Simulation summary

With r2SCAN+rVV10, we obtain for BiIn<sub>3</sub>Te<sub>4</sub> (space group I4/mmm, tetragonal) a volume of 31.0 Å³/atom.
With r2SCAN+D4, we obtain for TiTaSe<sub>4</sub> (space group P2/m, monoclinic) a formation energy of -1.12 eV/atom.
Calculations on the (1 0 0) facet of Ho₃TlN (holmium thallium nitride) (space group Pm3̄m) with r²SCAN yield a surface energy of 1.18 J/m2.
Calculations on the (103) surface of ScTi9N9 (space group P-1) with PBEsol yield a surface energy of 1.59 J/m2.
With r²SCAN, we obtain for HoTi53C27N27 (space group P1) (remark: 4f levels left out) a computed band gap of 0.00 eV.
With r2SCAN+rVV10, we obtain for CaSc<sub>4</sub>O<sub>6</sub> (space group Cmcm, orthorhombic) a magnetic moment of 0.00 μB/atom.
Calculations on Ca<sub>16</sub>MnSi<sub>7</sub>O<sub>32</sub> (space group P1, triclinic) with HSE06 yield a computed band gap of 2.92 eV.
Calculations on YGa<sub>15</sub>Al<sub>16</sub>As<sub>32</sub>(110) surface (space group I-42m, tetragonal) with r²SCAN yield a surface energy of 0.77 J/m2.
Calculations on Be<sub>35</sub>IrO<sub>36</sub> (space group P3m1, trigonal) with HSE06 yield a computed band gap of 3.28 eV.
Calculations on ordered Sr<sub>0.75</sub>Ca<sub>0.25</sub>S (space group Cmmm, orthorhombic) with r2SCAN+rVV10 yield a static permittivity that screens a point charge of 10.6.
Calculations on Li<sub>2</sub>Sc<sub>2</sub>B<sub>2</sub>TeO<sub>10</sub> (space group P2<sub>1</sub>/c, monoclinic) with G0W0 with spin-orbit coupling yield a computed band gap of 6.30 eV.
As measured, SiC (P3m1) has a volume of 10.34 Å³/atom (diffraction). With HSE06, we obtain for 10H-silicon carbide (space group P3m1, trigonal) a volume of 10.3 Å³/atom.
Calculations on AgBiF<sub>4</sub> (space group P4/mmm, tetragonal) with r2SCAN+rVV10 yield a bulk modulus of 86 GPa.
With r²SCAN, we obtain for GdPdPb (space group P-62m, hexagonal) (remark: the magnetic order is undecided) a magnetic moment of 0.00 μB/atom.
Calculations on Zr<sub>2</sub>V<sub>6</sub>Sb<sub>9</sub> (space group P4/nmm, tetragonal) with PBEsol yield a formation energy of -0.33 eV/atom.
With r²SCAN, we obtain for Mg<sub>2</sub>In<sub>2</sub>Te<sub>5</sub> (space group C2, monoclinic) a shear modulus of 13 GPa and a Young's modulus of 33 GPa.
Calculations on hexagonal gallium(II) sulfide (scheme: MBD-FI, parts: layers) with HSE06+TS (on r2SCAN+rVV10's structures, with its gain from restacking) yield an exfoliation energy in HSE06+TS of 22.4 meV/Å².
Calculations on Sr<sub>2</sub>CaP<sub>2</sub> (space group Cmc2<sub>1</sub>, orthorhombic) with r²SCAN yield a magnetic moment of 0.00 μB/atom.
With r2SCAN+U, we obtain for perovskite MnVO<sub>3</sub>(100) surface (space group Pnma, orthorhombic) (remark: with the H2O split) an adsorption energy of H2O on a metal or metalloid ion of -1.46 eV.
Calculations on ZnHfN<sub>2</sub> (space group P3m1, trigonal) with r²SCAN yield a density of 9.37 g/cm³, an energy above competing phases of -69 meV/atom and a cohesive energy of 5.55 eV/atom.
With r2SCAN+rVV10, we obtain for Al<sub>2</sub>BiAs (space group P-4m2, tetragonal) a shear modulus of 34 GPa and a Young's modulus of 85 GPa.
With r²SCAN, we obtain for Ho<sub>5</sub>Pt<sub>2</sub>Te<sub>2</sub> (space group Cmce, orthorhombic) (remark: 4f moments left out) a magnetic moment of 0.00 μB/atom.
With HSE06, we obtain for ordered InSb<sub>0.125</sub>As<sub>0.875</sub> (space group F-43m, cubic) a computed band gap with spin-orbit coupling of 0.07 eV.
Calculations on spinel cadmium aluminate(100) surface with r²SCAN (remark: may be polar) yield a surface energy of 1.84 J/m2.
Calculations on interstitial Cl in CdO (space group Fm-3m) with the study of a defect (r2SCAN, against HSE06's band edges) yield a defect's formation energy in mid-gap, under the growth that favours it of 4.86 eV and an interstitial's formation energy in mid-gap, from its element of 3.48 eV.
Calculations on Li<sub>3</sub>SbS<sub>4</sub> (lithium thioantimonate) (space group Pmn2<sub>1</sub>, orthorhombic) with r2SCAN+rVV10 yield a volume of 21.6 Å³/atom.
With r²SCAN, we obtain for Sc<sub>2</sub>MgN (space group P6<sub>3</sub>/mmc, hexagonal) (ISPIN = 1) a formation energy of -1.06 eV/atom.
Calculations on Zr<sub>6</sub>CN<sub>2</sub>(101) surface (space group P4<sub>2</sub>/mnm, tetragonal) with r²SCAN yield a work function of 3.06 eV.
Calculations on Sc<sub>6</sub>N<sub>5</sub> (space group C2/m, monoclinic) with LDA yield a shear modulus of 143 GPa and a Young's modulus of 342 GPa.
With r²SCAN, we obtain for H<sub>i</sub> in LaMg<sub>2</sub> (space group P6<sub>3</sub>/mmc, hexagonal) a change of the cell's net moment with one H atom added of 0.00 μB.
With HSE06, we obtain for CuCdAlTe<sub>3</sub> (space group C222<sub>1</sub>, orthorhombic) a volume of 30.1 Å³/atom.
Calculations on Sc<sub>2</sub>Ta<sub>2</sub>C<sub>3</sub> (space group C2/m, monoclinic) with r²SCAN yield a shear modulus of 132 GPa and a Young's modulus of 316 GPa.